Calculated properties

Y4ZnSe3 [#221] | r²SCAN | unscreened plasma energy of free electrons: 2.77 eV | lowest plasmon: 15.04 eV | plasmonic quality −ε1/ε2 at 633 nm: 0.16 | sunlight absorbed by an opaque piece: 52 % | daylight through a 10 nm film: 59 % | mean interband ε2 from 800 to 2500 nm: 23
Ti2Co12P7 [#174] | r²SCAN | plasma frequency: 0.84 eV | rms Fermi velocity: 0.84 ×10⁵ m/s | resistivity times mean free path: 65.1 ×10⁻¹⁶ Ω m² | lowest plasma frequency: 0.71 eV | highest plasma frequency: 1.05 eV | resistivity times mean free path along best axis: 39.2 ×10⁻¹⁶ Ω m²
LaYAg4 [#65] | r²SCAN | nearest neighbours (Ag–Ag): 3.01 Å | nearest neighbours (Y–Ag): 3.03 Å | nearest neighbours (La–Ag): 3.12 Å
YPd4Cu3 [#123] | r²SCAN | shear modulus: 46.1 GPa | Young's modulus: 125 GPa | Poisson ratio: 0.36 | density: 9.78 g/cm³ | hydrostatic bulk modulus: 144 GPa | universal anisotropy index: 1.4
Sc6GaS5 [#12] | r²SCAN | formation energy: -1.9 eV per atom
FeAl3 (iron trialuminide) [#63] | r²SCAN | unscreened plasma energy of free electrons: 3.03 eV | least unscreened plasma energy over polarisations: 2.04 eV | lowest plasmon: 18.17 eV | sunlight absorbed by an opaque piece: 54 % | daylight through a 10 nm film: 31 % | width of hyperbolic range: 0.00 eV
PbO (lead(II) oxide) [#39] | r2SCAN+rVV10 | mean Bader basin volume (Pb): 24.0 Å³ | mean Bader basin volume (O): 13.4 Å³
Al4SnS7 [#7] | r²SCAN | elastic constant (C11): 84.0 GPa | elastic constant (C12): 18.5 GPa | elastic constant (C13): 11.9 GPa | elastic constant (C22): 66.7 GPa | elastic constant (C23): 15.6 GPa | elastic constant (C33): 71.4 GPa
Al2SiO [#122] | r²SCAN | states at the Fermi level: 0.053 per eV per atom
norsethite barium magnesium carbonate [#167] | HSE06 | computed band gap: 6.3 eV
C9H15NO7S [#1] | r2SCAN+rVV10 | electron mass (at 16° from [1−10]): 0.88 m_e | electron mass (at 13° from [11−1]): 0.99 m_e | electron mass (at 17° from [101]): 2.4 m_e
Y8Si3Te3S [#166] | r2SCAN+rVV10 | states at the Fermi level per eV per atom of its element (Y 4d): 0.60 | states at the Fermi level per eV per atom of its element (Si 3p): 0.10 | states at the Fermi level per eV per atom of its element (Te 5s): 0.002 | states at the Fermi level per eV per atom of its element (Te 5p): 0.061 | states at the Fermi level per eV per atom of its element (S 3p): 0.017
orthorhombic lutetium tungstate | r2SCAN shifted to the HSE06 gap | refractive index at 589 nm (along a): 1.75 | refractive index at 589 nm (along b): 1.76 | refractive index at 589 nm (along c): 1.75
VSiSb [P4/nmm] | r²SCAN | bulk modulus: 137 GPa
C12H9ClFNO3 [#2] | r2SCAN+rVV10 shifted to the HSE06 gap | refractive index at long wavelengths: 1.85 | electronic permittivity: 3.42 | refractive index at 589 nm: 1.92 | birefringence at long wavelengths: 0.526 | birefringence at 589 nm: 0.624 | Abbe number: 14
Nd10S19 [P42/n] | r²SCAN | hole mass (in the ab plane): 1.3 m_e
AlTa3(PO4)6 [#146] | HSE06 | computed least direct gap: 5.40 eV | computed band gap with spin-orbit coupling: 5.30 eV | computed least direct gap with spin-orbit coupling: 5.33 eV
C11H9FN2O5 [#2] | r2SCAN with spin–orbit coupling | r2SCAN gap with the coupling: 3.35 eV
LiTl3Te2 [#72] | r2SCAN+rVV10 | mean Bader basin volume (Li): 4.1 Å³ | mean Bader basin volume (Tl): 31.7 Å³ | mean Bader basin volume (Te): 45.5 Å³
BaSb2Te4 [#43] | r2SCAN+rVV10 | field gradient Vzz (Ba): -3.85 ×10²¹ V/m² | field gradient's asymmetry (Ba): 0.61 | quadrupole coupling size (Ba): 21.9 MHz | highest NQR line (Ba): 11.6 MHz | field gradient Vzz (Sb): -11.3 ×10²¹ V/m² | field gradient's asymmetry (Sb): 0.50
Ta2RhB2 [#127] | r²SCAN | nearest neighbours (B–B): 1.88 Å | nearest neighbours (Rh–B): 2.32 Å | nearest neighbours (Ta–B): 2.46 Å
Sc4Ni2PdCu [#166] | r²SCAN | mean interband ε2 from 800 to 2500 nm: 16
Sc3MnRu4 [P4/mmm] | r²SCAN | volume: 16 Å³ per atom
In2MoTeO8 [#65] | r²SCAN | mean Bader charge (In): 2.04 e | mean Bader charge (Mo): 2.58 e | mean Bader charge (Te): 2.88 e | mean Bader charge (O): -1.19 e
Sc2PtCu2AuAl2 [#115] | r²SCAN | absorption of a small sphere in water (400 to 700 nm): 23 μm²/μm³ | absorption of a small sphere in water (700 to 1350 nm): 4.7 μm²/μm³
Nb2(PO4)3 [#15] | r²SCAN | width of hyperbolic range: 0.14 eV | mean interband ε2 from 800 to 2500 nm: 1.5
Y2CuIn8 [#123] | r²SCAN | permittivity at 633 nm (ε1): -18 | permittivity at 633 nm (ε2): 28
C5H3N3O2 [#14] | r2SCAN+rVV10 | volume: 10 Å³ per atom [observed: volume 10.40 Å³/atom (150 K, diffraction)]
SrPdZnSb2 [#129] | r²SCAN | reflectance (450 nm): 48 % | reflectance (550 nm): 38 % | reflectance (633 nm): 41 % | reflectance (650 nm): 43 %
MgSe (magnesium selenide) [#176] | r2SCAN+rVV10 | mean Bader basin volume (Mg): 6.9 Å³ | mean Bader basin volume (Se): 48.8 Å³
CaRh3Si2 [#74] | r²SCAN | formation energy: -1.0 eV per atom
Rb2In2As2O [#12] | r2SCAN+rVV10 | volume: 27 Å³ per atom